DFT results

Compound	Symmetry	Case	Functional	Remark	Result	experimental value
indium gallium aluminum oxide (In2GaAlO6)	P-6m2	biaxial ε∥ = +2%, (0001) plane	PBE	-	computed electronic band gap 1.48 eV	-
tetragonal WO3	P4/nmm	biaxial ε∥ = -4.5%, (110) plane	PBE	-	lattice parameter a 5.266 angstrom; length of lattice vector c 3.805 angstrom; calculated density 7.308 g/cm^3; average nearest-neighbor distance ⟨dNN⟩ 1.820 angstrom; maximum distance from O to its first-shell neighbors 1.926 angstrom; out-of-plane strain ε⊥ for the (110) orientation 0.703 %	unstrained WO3 (P21/c): density 7.16 g/cm³ (specific gravity); unstrained WO3 (P4/nmm): a = 5.303, c = 3.935 Å (diffraction)
magnesium zinc oxide (MgZnO2)	Pmn2_1	under uniaxial strain of -3% in the [010] direction	WC	-	computed direct band gap 1.759 eV	MgZnO2 (alloy, P63mc): band gap 4.5 eV (film)
TiMo2NiGe8	Pm	-3% biaxial strain in the (010) plane	PBE	-	lattice parameter a 6.392 angstrom; b-axis length 3.583 angstrom; length of lattice vector c 8.241 angstrom; calculated density 7.765 g/cm^3; average nearest-neighbor distance ⟨dNN⟩ 2.543 angstrom; shortest Ti–neighbor distance in the first coordination shell 2.546 angstrom	-
lead hafnium titanium oxide (Pb2HfTiO6)	P4mm	-	PBE	doubtful: it includes the strain energy of another functional's geometry	total energy with respect to the P4/mmm structure -21.88 meV atom⁻¹	-
alpha-Si3N4	P31c	biaxial ε∥ = +3%, (0001) plane	HSE06@PBE	-	computed electronic band gap 5.46 eV	unstrained Si3N4 (P31c): optical gap 5.6 eV (powder, diffuse reflectance edge)
tungsten rhenium sulfide (WReS4)	-	2D sheet, +1% uniaxial strain along the shortest lattice vector	r²SCAN	-	density of electronic states g(E) within roughly 0.2 eV on either side of the Fermi level 0.477 states/eV per atom; energy difference ΔE with respect to the unstrained lattice -0.439 meV atom⁻¹; in-plane uniaxial stress (+ tensile, − compressive) 0.346 N/m	-
magnesium tin oxide (Mg5SnO6)	C2/m	-	PBE	-	cell volume per atom 10.9 Å3/atom	-
GeSi2C3	P6_3mc	(11-20) in-plane biaxial strain of -2.4%, no out-of-plane cell relaxation	GFN1-xTB (tight binding)	-	electron band mass 0.60 m0	-
YAl3O6	R3	-	r²SCAN+D3(BJ)	doubtful	hole effective mass mh* harmonically averaged over directions 1.098 m0	-
calcium lanthanum ruthenium oxide (CaLaRu2O6)	Fm-3m	at the lattice parameters of BaLaRu2O6	PBE	-	density of electronic states g(E) within roughly 0.2 eV on either side of the Fermi level 0.490 states/eV per atom; electron spin polarization in an energy window around EF -51.08 %; maximum site-projected spin moment 1.252 μ_B	-
chromium oxide (Cr2O3)	R-3c	-	PBEsol	-	cell volume per atom 9.3 Å3/atom	volume 9.64 Å³/atom (diffraction)
copper gallium tungsten oxide (CuGaW2O8)	P2	biaxial ε∥ = +1.5%, (100) plane	PBE	-	computed electronic band gap 0.51 eV	-
lanthanum gadolinium oxide (LaGdO3)	P3m1	biaxial ε∥ = +2%, (0001) plane	HSE06	-	maximum site-projected spin moment 6.852 μ_B	-
manganese bismuth telluride (MnBiTe3)	C2/m	[001], [010] shear strain component = +4.5%	LDA	doubtful	density of electronic states g(E) within roughly 0.2 eV on either side of the Fermi level 0.251 states/eV per atom	-
Gd5Ru3Ga2 intermetallic	I2_13	-	PBE+U	-	lattice parameter a 9.707 angstrom	-